Simulation summary

rhombohedral Ir1 O6 Sr4 [R-3c], Cl_O center, 8.33% Cl by HSE06 hybrid DFT → theoretical largest energy gap near the Fermi level 1.861 eV, theoretical HOMO-LUMO energy gap ΔE_HL 1.494 eV, net magnetic moment of the simulation cell (spin only) 1 μB, maximum site-projected spin moment 0.561 μB
rhombohedral Cu1 Rh2 Sc4 Zn1 [R-3m], neutral V_Sc center (8-fold site), 32-atom cell by HSE12s → electronic density of states near the Fermi level (within about 0.4 eV) 0.539 states/eV per atom
Al2 Ge1 Mn1, (001)-oriented film, about 8 Å thick (on the ordered crystal's own axes), with In for the outermost Al by DFT (PBEsol) → total magnetic moment per atom 0.60 μB per atom
CaMgAg4 [F-43m], Au substituting for Mg, 1 in 4 by r2SCAN meta-GGA → energy of substitution -0.30 eV
RbNaMgO2 [C2/c], (001) surface, 6.9 Å film by HSE06 hybrid DFT → conduction band minimum below the vacuum level 1.56 eV
orthorhombic Co3 Mo1 Ru4 [Cmm2] by MS-PBEl → electronic density of states near the Fermi level (within about 0.4 eV) 0.980 states/eV per atom, spin polarization near E_F -4.68 %, maximum site-projected spin moment 1.242 μB
monoclinic Pb1 S1 [P21/m], Sn_Pb center (6-fold site), 1 in 16 by HSE06 hybrid DFT → theoretical largest energy gap near the Fermi level 1.375 eV, theoretical HOMO-LUMO energy gap ΔE_HL 1.375 eV; vs experiment: undoped Pb1 S1 (Fm-3m): band gap 0.42 eV (300 K)
orthorhombic In1 Ni8 Sn2 [Immm], (001) surface, 16.4 Å film by DFT (PBEsol) → E_surf 2.06 J m⁻²
MgPd2Ga [P4/mmm], neutral Mg-on-Pd antisite, 32-atom cell, from the pure elements by mBEEF (remark: doubtful: it includes the strain energy of another functional's geometry) → formation enthalpy 1.26 eV
tetragonal Ag1 Cu1 In2 Se4 [I-42m], (100) surface, 5.9 Å film by r²SCAN+D3(BJ) → theoretical electronic band gap 0.73 eV; vs experiment: Ag1 Cu1 In2 Se4 (alloy, I-42d): band gap 1.14 eV (film, optical absorption)
Ga3B2P5 [R3m], neutral Ga vacancy (site 1 of 3), 30-atom cell by r2SCAN meta-GGA → average outward displacement of the defect's nearest neighbors -0.266 angstrom, largest atomic shift in the host crystal 0.287 angstrom
orthorhombic Co7 Ge1 [Pmm2], neutral V_Co center (site 1 of 5), 32-atom cell by r2SCAN meta-GGA → average outward displacement of the defect's nearest neighbors -0.031 angstrom, largest atomic shift in the host crystal 0.048 angstrom